DFT results

Q: What does HSE06 give for Sc2CuGa3 (P3m1)?
A: The mean atomic volume is 17.4 Å³ per atom.

Q: What does WC give for TiTa2Mo (Fm-3m)?
A: The mean atomic volume is 16.7 Å³ per atom.

Task: estimate the PET-OMat-S (machine-learned potential) result for PdAl (Pmmn).
Answer: mean atomic volume 15.1 Å³ per atom

Q: What does PET-OMat-S (machine-learned potential) give for wurtzite InN (P63mc) (+1.5% uniaxial strain along [1-100])?
A: The mean atomic volume is 16.2 Å³ per atom.
Measurements on unstrained InN (P63mc) find a volume of 15.39 Å³/atom (diffraction).

Q: What does PBEsol give for AuInGa2 (P4/mmm)?
A: The mean atomic volume is 19.3 Å³ per atom.

Task: estimate the r2SCAN+rVV10 result for SnBr₂ (C2/m, monoclinic).
Answer: mean atomic volume 31.2 Å³ per atom

Task: estimate the LDA result for InTaO₄ (Cmmm, orthorhombic) (-1% uniaxial strain parallel to [100]).
Answer: mean atomic volume 11.9 Å³ per atom
When unstrained InTaO4 (P2/c) is measured, the volume is 11.98 Å³/atom (diffraction).

Task: estimate the OFR2 result for CaLiAs (I4/mmm, tetragonal).
Answer: mean atomic volume 21.2 Å³ per atom

Task: estimate the MACE-MPA-0 (machine-learned potential) result for Al₂In₂PAsSb₂ (Fmm2, orthorhombic).
Answer: mean atomic volume 28.5 Å³ per atom

Task: estimate the r2SCAN result for Ba₂Ni₂In (R3̄m, rhombohedral) (at a pressure of 2 GPa).
Answer: mean atomic volume 30.5 Å³ per atom

Q: What does LAK give for CdHg₃Te₄ (I4̄2m, tetragonal) (at a pressure of 1 GPa)?
A: The mean atomic volume is 36.8 Å³ per atom.

Q: What does PBEsol give for TiSiC2 (P3m1)?
A: The mean atomic volume is 11.5 Å³ per atom.

Task: estimate the MACE-MPA-0 (machine-learned potential) result for Ga₄SiGe₃O₁₄ (R3̄m, rhombohedral).
Answer: mean atomic volume 9.7 Å³ per atom

Task: estimate the rVV10 result for GaCl₂I (C2/m, monoclinic) (at a pressure of 6 GPa) (remark: doubtful: it relaxed to a cell whose proportions differ from the given one's by over 8%).
Answer: mean atomic volume 25.7 Å³ per atom

Task: estimate the PET-MAD-S 1.6 (machine-learned potential) result for Ga₅AsSb₄ (I4̄m2, tetragonal).
Answer: mean atomic volume 27.6 Å³ per atom

Task: estimate the rigid-ion Morse (force field) result for Sc2GeO5 (Cmc21).
Answer: mean atomic volume 12.1 Å³ per atom
In experiments on Sc2GeO5 (C2/c), the volume is 12.69 Å³/atom (diffraction).

Q: What does r2SCAN give for ZrPtGe (F4̄3m, cubic) (-1.5% (001) biaxial strain)?
A: The mean atomic volume is 19.3 Å³ per atom.
Experimentally, unstrained ZrPtGe (Pnma) has a volume of 16.91 Å³/atom (295 K, diffraction).

Q: What does PBEsol give for SrAu₂Si₂ (I4/mmm, tetragonal)?
A: The mean atomic volume is 19.4 Å³ per atom.
As measured, it has a volume of 19.36 Å³/atom (diffraction).

Q: What does vdW-DF3-opt1 give for Fe₂SnGe (P4/mmm, tetragonal)?
A: The mean atomic volume is 13.1 Å³ per atom.

Task: estimate the rev-vdW-DF2 result for Nb₃Pd (Pm3̄n, cubic).
Answer: mean atomic volume 17.2 Å³ per atom

Q: What does r2SCAN+D3(BJ)-ATM give for Li₂Ga₂S₃Se (C2, monoclinic)?
A: The mean atomic volume is 20.4 Å³ per atom.

Q: What does PET-OMat-S (machine-learned potential) give for BaCuAl₂ (R3̄m, rhombohedral)?
A: The mean atomic volume is 25.0 Å³ per atom.

Q: What does HSE06 give for ZrPb₂ (P2₁/m, monoclinic)?
A: The mean atomic volume is 25.1 Å³ per atom.

Q: What does HSE06+D3(BJ) give for FeTaTe₃ (P2₁/m, monoclinic)?
A: The mean atomic volume is 24.7 Å³ per atom.
When FeTaTe3 (P21) is measured, the volume is 25.28 Å³/atom (diffraction).

Task: estimate the rigid-ion Morse (force field) result for geikielite (MgTiO₃) (R3̄, rhombohedral) (-4.5% uniaxial strain parallel to [0001]).
Answer: mean atomic volume 10.3 Å³ per atom
In experiments on unstrained MgTiO3 (R-3), the volume is 10.26 Å³/atom (diffraction).

Q: What does MACE-MPA-0 (machine-learned potential) give for ZrTi2Ni3Si3 (P3m1) (+3% biaxial strain in the (0001) plane)?
A: The mean atomic volume is 15.7 Å³ per atom.

Task: estimate the HSE12s result for MgPd2Ag (P4/mmm).
Answer: mean atomic volume 16.0 Å³ per atom

Task: estimate the PBEsol result for Ti3NiRh2 (P4/mmm).
Answer: mean atomic volume 14.0 Å³ per atom

Task: estimate the PBEsol result for K2TeS3 (Cc).
Answer: mean atomic volume 30.1 Å³ per atom
In the lab, K2TeS3 (P21/c) shows a volume of 31.75 Å³/atom (293 K, diffraction).

Task: estimate the r2SCAN+D4 result for Mg₃ZnSi₂O₈ (Cm, monoclinic).
Answer: mean atomic volume 8.7 Å³ per atom

Q: What does r2SCAN give for HfSnO₄ (Cmmm, orthorhombic)?
A: The mean atomic volume is 12.3 Å³ per atom.

Task: estimate the LDA result for WRh3 (Pm-3m).
Answer: mean atomic volume 13.7 Å³ per atom
As measured, WRh3 (P63/mmc) has a volume of 14.00 Å³/atom (diffraction).